Simulation summary

LDA gives Al$_2$SbP (space group No. 166) a density of electronic states g(E) within roughly 0.2 eV on either side of the Fermi level of 0.368 states/eV per atom and a mean Fermi speed of 8.732 10⁵ m/s. GGA-PBEsol gives L12 ScGa$_3$ (space group No. 221) a density of electronic states g(E) within roughly 0.2 eV on either side of the Fermi level of 0.432 states/eV per atom, a polycrystalline shear modulus in the Voigt-Reuss-Hill approximation of 44.02 GPa, an isotropic Young's modulus in the Voigt–Reuss–Hill (VRH) scheme of 112.2 GPa, an elastic tensor component C$_{11}$ of 146.6 GPa, an elastic tensor component C$_{12}$ of 51.37 GPa and an elastic tensor component C$_{44}$ of 41.77 GPa. GGA-PBEsol gives cubic SrF$_2$ (at a pressure of 15 GPa) a cell volume per atom of 13.7 A^3/atom. In the lab, SrF2 (Fm-3m) at ambient pressure shows a volume of 16.26 Å³/atom (diffraction). GGA-PBEsol gives half-Heusler LiZnAs (space group F-43m) (-1% biaxial strain in the (001) plane) (remark: without LO-TO splitting) a highest Γ-point phonon frequency of 342 cm-1. GGA-PBEsol predicts that ZrHg3 (space group Pm-3m) has a cell volume per atom of 20.9 A^3/atom. Measurements on it find a volume of 20.79 Å³/atom (diffraction). GGA-PBE predicts that cubic BAs (space group F-43m) (+3% biaxial strain in the (001) plane, other dimensions held) has a theoretical VBM–CBM gap of 0.85 eV. Experimentally, unstrained BAs (zincblende, F-43m) has a band gap of 1.82 eV. GGA-PBEsol gives anti-NiAs-type NbN a cell volume per atom of 10.4 A^3/atom. Measurements on NbN (P63/mmc) find a volume of 10.55 Å³/atom (diffraction). r²SCAN gives L12 LaSn3 (space group Pm-3m) (on the lattice of LaPb3) a density of electronic states g(E) within roughly 0.2 eV on either side of the Fermi level of 0.615 states/eV per atom. GGA-PBE gives Zn2STe (space group P3m1) (+2% biaxial strain in the (0001) plane) a strain energy of 5.722 meV/atom and a direction-averaged in-plane stress σ$_{ip}$ (positive for tension) of 2.023 GPa. GW (G0W0 from PBE) gives MgZnSe$_2$ (space group No. 156) a theoretical VBM–CBM gap of 2.88 eV. GGA-PBEsol predicts that rock salt LiBr (space group No. 225) has a ν$_{VRH}$ of 0.230, a longitudinal wave velocity of the polycrystalline aggregate of 3.868 km/s, a transverse acoustic velocity v$_T$ in polycrystalline form of 2.292 km/s and a θ$_D$ from elastic constants of 279.4 K. In experiments on it, the Poisson's ratio is 0.256 (298 K, isotropic value quoted from compiled elastic data), the longitudinal speed of sound is 3.622 km/s (NaCl structure, polycrystal, derived from elastic constants and density, VRH average), the transverse speed of sound is 2.072 km/s (isotropic speed) and the Debye temperature is 247.8 K (rock salt, 300 K, from elastic constants, Hill average of room-temperature elastic constants). r²SCAN gives rock-salt ScN (space group Fm-3m) (+1% uniaxial strain along [001]) a cell volume per atom of 11.4 A^3/atom. Experimentally, unstrained ScN (Fm-3m) has a volume of 11.39 Å³/atom (diffraction).